Computed values

crystal & space group & case & functional & remark & calculated smallest direct band-gap energy E$_{g}$,dir [eV] & lab value \\
\hline
CsLiSO$_{4}$ & Pnma & - & MS2 & - & 5.89 & - \\
Ba3Ho2P4S16 & Pbcn & - & HSE06 & 4f levels left out & 3.48 & - \\
cotunnite-type SnCl$_{2}$ & Pnma & - & HSEsol & - & 4.01 & band gap = 3.9 eV (300 K, diffuse reflectance) \\
CdP$_{4}$ & P2$_{1}$/c & - & B3LYP & - & 1.95 & band gap = 0.91 eV \\
kesterite CZGS & - & - & HSE06+D3 & - & 2.16 & band gap = 2.11 eV (10 K, optical transmission) \\
orthorhombic perovskite TmFeO$_{3}$ & - & - & revPBE+D3 & 4f levels left out & 0.61 & - \\
CsCl-type CsI & Pm$\bar{3}$m & - & HSEsol & - & 4.89 & band gap = 6.2 eV \\
KOH & P2$_{1}$/c & - & PBE0 & - & 6.24 & - \\
monoclinic ZnAs$_{2}$ & - & - & HSEsol & - & 0.88 & band gap = 1.05 eV (monoclinic, exciton optical spectroscopy) \\
rock-salt CaTe & Fm-3m & on the r2SCAN+rVV10 structure & r2SCAN0 & - & 4.47 & - \\
K$_{4}$Ge(P$_{2}$S$_{6}$)$_{2}$ & C2/c & based on the r²SCAN-rVV10 crystal structure & B3LYP & it relaxed far from the starting structure & 3.50 & - \\
K$_{3}$Ta$_{2}$AsSe$_{11}$ & Cc & - & PBEsol & - & 1.14 & - \\